Calculated properties

epsilon-InSe (space group P-6m2), sheet, 1 layer by LDA -> E_vac − E_CBM 4.75 eV [experimental value: InSe (layered, R3m): electron affinity = 4.45 eV (few layers)]
(100)-oriented In3Al2As2Sb3 surface (space group Imm2), 8.9 Å slab by r2SCAN -> E_vac − E_CBM 3.92 eV
(11-20)-oriented wurtzite aluminum arsenide surface (space group P63mc), 10.0 Å slab by PBEsol -> E_vac − E_CBM 3.98 eV [experimental value: AlAs (F-43m): electron affinity = 3.5 eV (300 K)]
HfZrN2Cl2 (space group R3m), sheet, 2 layers by PBE+D3(BJ) -> E_vac − E_CBM 4.58 eV
β-gallium(II) sulfide (space group P63/mmc), nanosheet, number of layers: 2 by r²SCAN+D4 -> E_vac − E_CBM 3.84 eV
(010)-oriented ordered AlP0.25As0.75 surface (space group Cm), 9.9 Å slab by r2SCAN -> E_vac − E_CBM 3.75 eV
chromium(III) oxychloride (space group Pmmn), nanosheet, number of layers: 2 by r²SCAN+rVV10 -> E_vac − E_CBM 4.95 eV
(0001)-oriented corundum-type indium(III) oxide surface (space group R-3c), 9.8 Å slab by HSE06@PBE -> E_vac − E_CBM 4.68 eV [experimental value: In2O3 (Ia-3): electron affinity = 4.5 eV]
CaO, (001) film, about 14 Å thick, with Mg for the outermost Ca by PBEsol -> E_vac − E_CBM 2.68 eV
HfO2 (space group P42/nmc), (100) surface, 8.9 Å film by PBEsol -> E_vac − E_CBM 1.86 eV [experimental value: HfO2 (phase not stated): electron affinity = 2.7 eV]
BeCdHgSe3 (space group P3m1), (11-20) surface, 6.1 Å film by PBEsol -> E_vac − E_CBM 4.23 eV
(0001)-oriented ScInO3 surface (space group R-3), 4.8 Å slab by HSEsol -> E_vac − E_CBM 2.80 eV
(100)-oriented ordered AlSe0.5S0.5 surface (space group Pmn21), 11.2 Å slab by PBE -> E_vac − E_CBM 4.06 eV
GeCr2SiTe6 (space group R3), nanosheet, number of layers: 2 by HSEsol -> E_vac − E_CBM 4.33 eV
(110)-oriented ordered Mg0.5Cd0.5Se surface (space group I-42d), 8.5 Å slab by PBE+D3(BJ) -> E_vac − E_CBM 3.82 eV
CaWO4 (space group I41/a), (001) surface, 8.6 Å film by PBE -> E_vac − E_CBM 3.67 eV
(0001)-oriented ilmenite nickel(II) titanate surface, 4.6 Å slab by PBEsol+U -> E_vac − E_CBM 1.62 eV
(010)-oriented ordered Sn0.5Si0.5O2 surface (space group Cmmm), 12.9 Å slab by PBE -> E_vac − E_CBM 5.76 eV
In4AlGa3Se4Te4, sheet by PBE0@PBE (remark: doubtful) -> E_vac − E_CBM 3.99 eV
(11-20)-oriented Al2CS surface (space group R3m), 6.8 Å slab by PBEsol -> E_vac − E_CBM 4.09 eV
(110)-oriented zinc-blende indium nitride surface, 10.6 Å slab by PBEsol -> E_vac − E_CBM 4.86 eV [experimental value: InN (P63mc): electron affinity = 5.8 eV (approximate value)]
(11-20)-oriented CdZn2SeTe2 surface (space group P3m1), 6.4 Å slab by HSE06 -> E_vac − E_CBM 3.42 eV
Cd3Se2Te (space group Cmc21), (110) surface, 4.3 Å film by r2SCAN -> E_vac − E_CBM 3.48 eV
YNbO4 (space group P2/c), (001) surface, 10.5 Å film by PBEsol -> E_vac − E_CBM 3.73 eV
Ga3Te2Se (space group Cm), sheet, 1 layer by r²SCAN+D3(BJ) (remark: doubtful) -> E_vac − E_CBM 3.65 eV
Al6As4SbP (space group Cm), (010) surface, 12.3 Å film by PBE -> E_vac − E_CBM 4.30 eV
CaH2O2 (space group P-3m1), nanosheet, 1L by revPBE+D3(BJ) -> E_vac − E_CBM 1.10 eV
(11-20)-oriented silver cobalt oxide surface (space group R-3m), 5.7 Å slab by PBEsol -> E_vac − E_CBM 4.44 eV
(10-10)-oriented magnesium sulfide surface (space group P63mc), 3.5 Å slab by PBE -> E_vac − E_CBM 3.59 eV
2H-tin disulfide (space group P-3m1), nanosheet, number of layers: 2 by LDA -> E_vac − E_CBM 5.56 eV [experimental value: SnS2 (P-3m1): electron affinity = 4.16 eV (single crystal, 300 K, slight surface contamination, possible band bending, XPS and IPES)]
Ge4SSeTe2 (space group Pm), nanosheet, number of layers: 2 by rev-vdW-DF2 (remark: doubtful) -> E_vac − E_CBM 4.20 eV
YBi2SbS6 (space group Cm), nanosheet, number of layers: 2 by r²SCAN+rVV10 (remark: doubtful) -> E_vac − E_CBM 4.80 eV